(010)-oriented Ga2SSeTe surface (Cm, No. 8), 3.9 Å slab
functional: HSE06
E_vac − E_VBM: 6.1 eV

Al10MgO16 (R3m, No. 160), N_O defect (site 1 of 8), sublattice concentration 1/16
functional: GW (G0W0 from r2SCAN)
calculated largest energy gap near the Fermi level: 4.086 eV
calculated electronic gap between occupied and empty levels: 2.383 eV

wurtzite-stannite Ag2GeS4Zn, Cd_Zn defect, sublattice concentration 1/4
functional: PBEsol
ΔE_sub: 0.3 eV

AlC2HfNb2 (P6_3/mmc, No. 194), Cr_Nb defect, 8.33% Cr substitution
functional: r²SCAN
electronic density of states near the Fermi level (within about 0.4 eV): 0.303 states/eV per atom
spin polarisation near the Fermi level: 3.50 %
net magnetic moment of the simulation cell (spin only): 2.589 Bohr magnetons
largest local magnetic moment (spin contribution): 2.326 Bohr magnetons

CuHgO2 (C2/m, No. 12)
functional: PBEsol
cell volume per atom: 14 Å3/atom

Mn2GeI6, neutral Mn-on-Ge antisite in a sheet, 36-atom cell
functional: HSEsol
remark: not the ground state
calculated largest energy gap near the Fermi level: 3.572 eV
calculated electronic gap between occupied and empty levels: 3.572 eV
net magnetic moment of the simulation cell (spin only): 45 Bohr magnetons
largest local magnetic moment (spin contribution): 4.551 Bohr magnetons

ZnInGa (P4/nmm)
functional: r²SCAN
electronic density of states near the Fermi level (within about 0.4 eV): 0.377 states/eV per atom

VPd2Au (R3m)
functional: MACE-MPA-0 (machine-learned potential)
Hill-averaged shear modulus G_H: 35.72 GPa
Young's modulus (Voigt–Reuss–Hill average): 99.07 GPa
elastic modulus C11: 203.6 GPa
elastic modulus C12: 132.4 GPa
elastic modulus C13: 101.4 GPa
elastic modulus C33: 234.9 GPa

IrAgCu2Al4 (P3m1)
functional: r2SCAN+SOC
electronic density of states near the Fermi level (within about 0.4 eV): 0.225 states/eV per atom

Ta5W3 (P4/mmm, No. 123)
functional: r2SCAN+rVV10
electronic density of states near the Fermi level (within about 0.4 eV): 0.867 states/eV per atom

Li4NpO5 (I4/m, No. 87), neutral Va_O defect (next to 4 Li and 2 Np), 30 atoms/cell
functional: HISS
remark: doubtful
calculated largest energy gap near the Fermi level: 2.346 eV

Pb2S2SeSn (P-3m1, No. 164), Sb_Se defect, sublattice concentration 1/4
functional: r²SCAN
a-axis length: 4.224 Å
c: 10.43 Å
⟨d_NN⟩ (dopant site, 6-fold coordination): 3.076 Å
ΔV/V (per-atom volumes): -0.025 %

CuFePd3 (Cmcm, No. 63)
functional: PBEsol
remark: without LO-TO splitting
highest Γ-point phonon frequency: 246 cm^-1

IrV3Zr2 (R-3m, No. 166), Mn_V defect, sublattice concentration 1/12
functional: HSE06
ΔE_sub: 2.1 eV

CuO2 (R-3m, No. 166)
functional: LDA+U
electronic density of states near the Fermi level (within about 0.2 eV): 0.864 states/eV per atom
average v_F: 2.375 10⁵ m/s

(11-20)-oriented AgCu3 surface (R-3m, No. 166), 4.0 Å slab
functional: PBEsol
work function φ: 4.4 eV

(11-20)-oriented Cr2Mn3V4 surface (P-3m1, No. 164), 8.0 Å slab
functional: PBEsol
surface energy per unit area: 3.4 J/m^2

LaSe2 (Immm), (100) surface, 8.6 Å film
functional: r²SCAN
surface energy per unit area: 0.7 J/m^2

alpha-MoO3 (Pnma), Pd substituting for Mo, 25% Pd
functional: rVV10
net magnetic moment of the simulation cell (spin only): 2 Bohr magnetons
largest local magnetic moment (spin contribution): 0.749 Bohr magnetons

12H-CdI2 (P-3m1, No. 164), nanosheet, 1L nanosheet
functional: HSEsol
calculated direct band gap: 3.590 eV
measured: CdI2 (P63mc): smallest direct gap = 3.8 eV (at an unstated temperature, by optical reflectivity, on a single crystal)

chalcopyrite As2GeZn, Rh_Zn defect, sublattice concentration 1/8
functional: HSE06
calculated electronic gap between occupied and empty levels: 0.000 eV

AlGa2InP4 (P1, No. 1)
functional: r²SCAN
a-axis length: 3.918 Å
lattice constant b: 6.935 Å
c: 13.61 Å

Pt2CuAl3 (P-4m2), Pb substituting for Al (next to 4 Pt), 1 in 12
functional: PBEsol
electronic density of states near the Fermi level (within about 0.4 eV): 0.396 states/eV per atom

Ag3CaGa2 (P6/mmm, No. 191), neutral Va_Ga defect, 36 atoms per supercell, pure elements as reference
functional: r²SCAN
E_f: 0.7 eV